B20 CoSi; revPBE+D3; bulk modulus B 254 GPa; vs measured: bulk modulus = 207 GPa
monoclinic Ga₂O₃, with r2SCAN cell and atomic positions; RPA; bulk modulus B 191 GPa; vs measured: bulk modulus = 185 GPa (β, single crystal)
MnO₃Si clinopyroxene; vdW-DF2; bulk modulus B 68 GPa; vs measured: bulk modulus = 102 GPa (clinopyroxene P21/c)
scheelite-type O₄PbW; DFT (r2SCAN); bulk modulus B 76 GPa; vs measured: bulk modulus = 67 GPa
monoclinic CuMnO₂ in C2/m, monoclinic; vdW-DF-cx, Reuss's bound, as under hydrostatic pressure; bulk modulus B 101 GPa; vs measured: bulk modulus = 116 GPa (monoclinic distorted delafossite, powder, synchrotron XRD in diamond anvil cell)
cubanite (CuFe₂S₃); PBE+D3 (remark: D3 may have made this false); bulk modulus B 69 GPa; vs measured: bulk modulus = 55.3 GPa (cubanite, single crystal, isothermal, pressure derivative assumed 4, static compression)
monoclinic AlLiO₆Si₂ in C2/c, monoclinic; vdW-DF-cx; bulk modulus B 139 GPa; vs measured: bulk modulus = 144 GPa (spodumene HT-C2/c)
helvite (Be₃Mn₄O₁₂SSi₃); MS2; bulk modulus B 122 GPa; vs measured: bulk modulus = 111 GPa (helvite, single crystal, single-crystal compression)